formula & symmetry & case & method & result & measured \\
\hline
ErNd2Ni3Ga8 & Immm & - & GGA-PBE & E_f -0.55 eV/atom & - \\
ordered Ge1.5Si1.5N4 & Cc & +1.5% shear strain between [010] and [001] & r²SCAN & calculated E_g 3.94 eV & - \\
As2O7Zn2 & C2/m & -1% uniaxial strain along [010] & GGA-PBE & atomic volume 12.5 Å3/atom & unstrained As2O7Zn2 (C2/c): volume = 12.13 Å³/atom (240 K, diffraction) \\
Ag2TaNbO6 & R3 & -1% biaxial strain in the (0001) plane & HSE06@PBE & calculated lowest direct bandgap 3.617 eV & - \\
ordered Ta0.25Nb0.75P & C2 & -1% uniaxial strain along [100] & GGA-PBEsol & atomic volume 15.5 Å3/atom & - \\
hexagonal Br3La & P63/m & - & revPBE+D3 & atomic volume 31.1 Å3/atom & volume = 30.98 Å³/atom (diffraction) \\
AlIn2NSb2 & I-4m2 & - & GGA-PBEsol & atomic volume 25.4 Å3/atom & - \\
SbSc5Se9 & - & free-standing 2D crystal & GGA-PBEsol & electron band mass 0.60 m_0 & - \\
CuInTe2 & C2/m & - & PET-OMAD-S (machine-learned potential) & E_f -0.12 eV/atom & CuInTe2 (I-42d): formation enthalpy = -107.1 kJ/mol \\
ordered ZnSe0.5Te0.5 & R3m & - & GGA-PBEsol & atomic volume 25.2 Å3/atom & - \\
ordered MnS0.5Te0.5 & Pm & +0.75% uniaxial strain along [100] & HSE & largest local spin magnetic moment μ_spin 4.278 μ_B & - \\
Ag6AuPd & P4/mmm & -1.6% biaxial strain in the (001) plane & MACE-MPA-0 (machine-learned potential) & strain energy 2.763 meV per atom; mean biaxial stress (tension positive) -1.645 GPa & - \\
Ga2O3 & R-3c & on the lattice of Al2O3 & HSE & calculated lowest direct bandgap 6.061 eV & unstrained Ga2O3 (α (corundum), R-3c): smallest direct gap = 5.3 eV \\
O5SbTa & I4mm & - & PBE+U & calculated lowest direct bandgap 2.026 eV & - \\
CO2 & C2/c & - & HSE & calculated E_g 9.15 eV & - \\
MgPbO2 & P4/nmm & - & GGA-PBE & softest optical mode frequency at q = 0 (negative if unstable) 22.98 1/cm; relative permittivity ε_r (electronic contribution, averaged over directions) 5.939; orientationally averaged refractive index in the long-wavelength limit 2.437 & - \\